First-principles data

At the DFT (PBEsol) level, a two-dimensional crystal of BiSb₅Se₃Te₆ (uniaxial ε = -1.5% along the shortest lattice translation) shows an orientationally averaged effective hole mass (harmonic average) of 0.223 m₀, a strain energy Es of 1.415 meV atom⁻¹ and a 2D uniaxial stress σ (positive in tension) of -1.000 N/m.
According to HSE06@PBE, a sheet of GaSe has a VBM depth below vacuum of 6.30 eV.
At the DFT (PBE) level, MgZn2-type Al₂Hf (biaxial ε∥ = +0.8%, (0001) plane) shows a DOS near EF (about ±0.4 eV) of 0.374 states/eV per atom, a strain energy Es of 1.748 meV atom⁻¹ and a ⟨σ∥⟩ (tension positive) of 2.079 GPa.
At the DFT (r2SCAN) level, cubic Sc₃TiN₄ (scandium titanium nitride) (space group Pm3̄m, cubic) (remark: without LO-TO splitting) shows an ω_max(Γ) of 578 1/cm.
According to MACE-MPA-0 (machine-learned potential), monoclinic Zr₂HfSiO₈ (space group Pm, monoclinic) (remark: without LO-TO splitting) has an ω_max(Γ) of 838 1/cm.
According to r²SCANh, AlIn2GaO6 (space group R3) has a computed VBM–CBM gap of 3.92 eV.
At the CHGNet 0.3.0 (machine-learned potential) level, monoclinic HfZr₅N₆ (hafnium zirconium nitride) (space group C2/m, monoclinic) (uniaxial strain ε = +1% along [010]) shows a strain energy Es of 0.504 meV atom⁻¹ and an axial stress under uniaxial loading (tensile positive) of 1.302 GPa.
At the PBE0 level, h-BN-type MgO shows a computed VBM–CBM gap of 5.73 eV. Experiment gives MgO (Fm-3m) a band gap of 7.6 eV.
At the DFT-LDA level, trigonal CuAlO₂ (copper aluminum oxide) (space group P3m1, trigonal) shows a mean atomic volume of 10.6 Å³/atom. Measurements on CuAlO2 (R-3m) find a volume of 10.04 Å³/atom (diffraction).
At the DFT (PBEsol) level, monoclinic InGa₂N₃ (indium gallium nitride) (space group Cm, monoclinic) (biaxial ε∥ = -1.5%, (001) plane) shows a me* of 0.10 m₀.
According to revPBE, monoclinic Zr₃Si₃N₈ (space group C2, monoclinic) has a me* of 0.67 m₀.
At the DFT-LDA level, trigonal Ni-In compound Ni₂In₃ (space group P3̄m1, trigonal) shows a DOS near EF (about ±0.2 eV) of 0.332 states/eV per atom.
According to DFT (PBE), orthorhombic SiO₂ (space group Pna2₁, orthorhombic) (uniaxial strain ε = -0.75% along [001]) has a computed VBM–CBM gap of 5.65 eV. Experimentally, unstrained SiO2 (amorphous, fused silica) has a band gap of 8.9 eV.
At the DFT (PBEsol) level, Bi2CrCoO6 (space group P4mm) shows a ΔEf of -1.34 eV atom⁻¹.
At the PET-OMat-S (machine-learned potential) level, tetragonal LiNaI₆O₁₆ (space group P4̄, tetragonal) (biaxially strained by +1.6% in the (100) plane, cell otherwise fixed) (remark: doubtful: the cells may differ in a second way, such as a distortion that only some of them made, so their differences needn't come from the stated change) shows a strain energy Es of -0.699 meV atom⁻¹ and a ⟨σ∥⟩ (tension positive) of 0.360 GPa.
At the PET-OMAD-S (machine-learned potential) level, orthorhombic InScAlAs₃ (indium scandium aluminum arsenide) (space group Imm2, orthorhombic) shows a bulk modulus B of 61 GPa.